Compound  Space group  Case  Functional  Remark  Highest phonon wavenumber at q = 0 (without LO–TO splitting) [cm-1]  measured
PbSn4S5  R-3m  -  r2SCAN meta-GGA  without LO-TO splitting  232  -
AgBr  P4₂/mnm, No. 136  -  r2SCAN meta-GGA  without LO-TO splitting  154  AgBr (Fm-3m): highest zone-centre phonon 79 cm⁻¹ (290 K, far-infrared reflection)
TiIr  Cmmm, No. 65  +1.5% biaxial strain in the (001) plane  MACE-MPA-0 (machine-learned potential)  without LO-TO splitting  263  -
Rb₂SO₂F₄  I4/mmm, No. 139  -  SevenNet-0 (machine-learned potential)  without LO-TO splitting  1175  -
Cs2KRbSe2  P-4m2  -  MACE-MPA-0 (machine-learned potential)  without LO-TO splitting  114  -
BaMg2Cu2  I4/mmm  -0.75% uniaxial strain along [001]  PET-OMat-S (machine-learned potential)  without LO-TO splitting  228  -
MgAg₂GeSe₄  I-42m, No. 121  -  r2SCAN meta-GGA  without LO-TO splitting  287  -
hcp Au  P63/mmc  -0.5% uniaxial strain along [11-20]  HSE06 hybrid DFT  doubtful: the k-mesh, or the interpolation on it, may be too coarse; without LO-TO splitting  143  -
TaNbMo6  P4/mmm  -1% biaxial strain in the (100) plane  DFT (PBEsol)  without LO-TO splitting  268  -
BaMgPd₂Zn₂  P-3m1, No. 164  -  PET-OMAD-S (machine-learned potential)  without LO-TO splitting  241  -
Cu3Au-type Ni₃In  -  +1.2% uniaxial strain along [001]  MACE-MPA-0 (machine-learned potential)  without LO-TO splitting  230  -
CaN₂Cl₂  C2/m, No. 12  +1.6% biaxial strain in the (001) plane  MACE-MPA-0+D3(BJ) (machine-learned potential)  without LO-TO splitting  2394  -
CsVOBr₃Cl  P1, No. 1  on the lattice of RbVOBr3Cl  rVV10  without LO-TO splitting  954  -
SnHg₂ZnTe₄  P3m1, No. 156  -  DFT (PBEsol)  without LO-TO splitting  163  -
Al₂GaN₃  P-3m1, No. 164  -  DFT (PBEsol)  without LO-TO splitting  762  -
K₂HgSe  Fm-3m, No. 225  -  vdW-DF2  without LO-TO splitting  121  -
V₆PtSi  Pm-3, No. 200  -  DFT-LDA  without LO-TO splitting  340  -
BaAgBi  P6₃/mmc, No. 194  -  DFT-LDA  without LO-TO splitting  136  -
Sn₄TiS₄Se₆  P3m1, No. 156  -  CHGNet 0.3.0+D3(BJ) (machine-learned potential)  without LO-TO splitting  291  -
MnPt₈  I4/mmm, No. 139  +2.25% shear strain between [100] and [001]  r2SCAN meta-GGA  without LO-TO splitting  218  -
GaAl₂As₂Sb  I-4m2, No. 119  -  PET-OMat-S (machine-learned potential)  without LO-TO splitting  353  -
In₂PSb  Cm, No. 8  -  DFT (PBEsol)  without LO-TO splitting  308  -
Hf3S4Te2  C2/m  -1% biaxial strain in the (100) plane  r2SCAN+D3(BJ)  without LO-TO splitting  327  -
ScAlN₂  I4₁/amd, No. 141  -3% biaxial strain in the (110) plane  DFT (PBEsol)  without LO-TO splitting  725  -